## ScCo2Sn (space group Fm-3m, No. 225), -1.5% (001) biaxial strain
LDA results
magnetization M: 0.3 μB per atom
measured: unstrained ScCo2Sn (Fm-3m): saturation moment per atom 0.255 μB (at 4.2 or 5 K)

## WSiGe (space group P3212)
PET-OMat-S (machine-learned potential) results
lowest optical phonon frequency at Γ (imaginary shown as negative): 117.1 1/cm

## wurtzite CdTe, uniaxial strain ε = +0.5% along [0001]
optB88-vdW results
remark: without LO-TO splitting
highest Γ-point phonon frequency: 138 1/cm
measured: unstrained CdTe (F-43m): highest zone-centre phonon 141 cm⁻¹ (Raman scattering)

## Cu4SnPbSe6 (space group Cm, No. 8)
PET-OMat-S (machine-learned potential) results
polycrystalline shear modulus in the Voigt-Reuss-Hill approximation: 16.30 GPa
Young's modulus E in the Hill approximation: 44.36 GPa
Poisson's ratio (Voigt–Reuss–Hill average): 0.360
vL (polycrystal): 3.540 km s⁻¹
transverse elastic wave velocity in the polycrystal: 1.654 km s⁻¹
elastic Debye temperature θD: 191.0 K